{"compound": "NiKF₄", "space_group": "C2/m", "method": "PBE+U", "largest spin moment on one atom [μB]": 1.150}
{"compound": "VNb₃Ta₂N₆", "space_group": "P3m1", "system": "ordered, space group P3m1, 0% unlike pairs", "method": "PET-OMat-S (machine-learned potential)", "energy of formation [eV/atom]": -1.14}
{"compound": "NiAs-type nickel bismuthide", "method": "GGA-PBE", "volume [Å³/atom]": 19.9}
{"compound": "AlGa₂InO₆", "space_group": "R3", "system": "+0.5% biaxial strain parallel to (0001)", "method": "HSE06@PBE", "calculated band gap [eV]": 3.92}
{"compound": "AuSb2", "space_group": "Pa-3", "method": "DFT-LDA", "remark": "without LO-TO splitting", "top optical phonon [cm-1]": 164}
{"compound": "InCu₂LaO₄", "space_group": "C2/m", "method": "HSE03", "calculated smallest direct gap [eV]": 2.183}
{"compound": "PbCd₃S₄", "space_group": "Cmmm", "method": "PET-OMat-S (machine-learned potential)", "energy of formation [eV/atom]": -0.50}
{"compound": "ReNb₂WS₈", "space_group": "Pmm2", "system": "-2% biaxial strain parallel to (001)", "method": "r2SCAN+D3(BJ)", "density of states within about 0.4 eV of the Fermi level [states/eV per atom]": 0.251, "energy relative to the unstrained cell [meV/atom]": 7.567, "mean in-plane stress, positive in tension [GPa]": -3.253}
{"compound": "Al₂SrSi₂", "space_group": "P3̄m1", "system": "+1.5% biaxial strain parallel to (0001)", "method": "GGA-PBE", "volume [Å³/atom]": 23.3}
{"compound": "NiPd₂IrSi₄", "space_group": "Pm", "method": "GGA-PBEsol", "density [g/cm³]": 8.649, "mean distance to the nearest neighbour [Å]": 2.371, "lattice constant a [Å]": 8.033, "lattice constant b [Å]": 3.439, "lattice constant c [Å]": 8.048, "β of the conventional cell [°]": 95.75}
{"compound": "Ba2ZrTiO6", "space_group": "Fm-3m", "method": "GGA-PBEsol", "lattice constant a [Å]": 8.146, "density [g/cm³]": 6.264, "mean distance to the nearest neighbour [Å]": 2.170, "shortest distance from O to its first shell of neighbours [Å]": 1.978, "longest distance from O to its first shell of neighbours [Å]": 2.095}
{"compound": "ordered CdS₀.₅Se₀.₅", "space_group": "P3m1", "system": "+1.5% biaxial strain parallel to (112̄0)", "method": "HSE06@PBE", "calculated smallest direct gap [eV]": 1.435}
{"compound": "ZrHfSi₂O₈", "space_group": "Amm2", "system": "under 1.5 GPa", "method": "HSE06@PBE", "calculated band gap [eV]": 4.53}
{"compound": "NbMoSe₄", "space_group": "Cmmm", "method": "vdW-DF", "remark": "doubtful: it includes the strain energy of another functional's geometry", "energy of formation [eV/atom]": -0.42}
{"compound": "Ga₂BiLaO₆", "space_group": "I4̄2m", "method": "HSE", "calculated smallest direct gap [eV]": 3.746}
{"compound": "wurtzite gallium mononitride", "space_group": "P6₃mc", "observed": "Debye temperature 600 K (wurtzite)", "method": "GGA-PBE", "elastic Debye temperature [K]": 610.0}
{"compound": "InCrO3", "space_group": "R3c", "system": "-1% biaxial strain in the (11-20) plane", "method": "GGA-PBE", "volume [Å³/atom]": 11.2}
{"compound": "diantimony triselenide", "space_group": "Pnma", "system": "+2.25% biaxial strain parallel to (100)", "observed": "unstrained Sb2Se3 (orthorhombic, Pnma): smallest direct gap 1.17 eV (298 K)", "method": "PBE+D3(BJ)", "calculated smallest direct gap [eV]": 0.846}
{"compound": "Ir₃TaLi₄O₈", "space_group": "R3̄m", "system": "in the unit cell of Li₄TaCo₃O₈", "method": "GGA-PBEsol", "remark": "doubtful", "density of states within about 0.4 eV of the Fermi level [states/eV per atom]": 0.475}
{"compound": "In2PbP2", "space_group": "Cmcm", "system": "+1.6% uniaxial strain along [100]", "method": "PET-OMat-S (machine-learned potential)", "energy relative to the unstrained cell [meV/atom]": 1.513, "uniaxial stress, positive in tension [GPa]": 1.172}
{"compound": "ordered GaSb₀.₇₅P₀.₂₅", "space_group": "P4̄3m", "method": "PET-OMAD-S (machine-learned potential)", "shear modulus (Hill average) [GPa]": 30.00, "Young's modulus (Hill average) [GPa]": 76.01, "elastic constant C11 [GPa]": 81.26, "elastic constant C12 [GPa]": 40.81, "elastic constant C44 [GPa]": 39.08, "Poisson's ratio (Hill average)": 0.267}
{"compound": "silicon(IV) oxide", "space_group": "Pna2₁", "system": "+0.8% strain applied along the [001] axis", "observed": "unstrained SiO2 (P3221): volume 12.56 Å³/atom (diffraction)", "method": "BKS (force field)", "remark": "doubtful: it relaxed to a cell whose proportions differ from the given one's by over 8%", "volume [Å³/atom]": 14.9}
{"compound": "InCdScO₄", "space_group": "Imma", "method": "GGA-PBE", "lattice constant a [Å]": 6.473, "lattice constant b [Å]": 6.545, "lattice constant c [Å]": 9.245, "density [g/cm³]": 5.701, "mean distance to the nearest neighbour [Å]": 2.168, "shortest distance from In to its first shell of neighbours [Å]": 2.201}
{"compound": "Pt₃Co₃Mn₂", "space_group": "P4̄m2", "method": "GGA-PBE", "density [g/cm³]": 13.62, "mean distance to the nearest neighbour [Å]": 2.602, "lattice constant a [Å]": 3.768, "lattice constant c [Å]": 7.486, "mean distance from the Pt site to its 12 nearest neighbours [Å]": 2.675}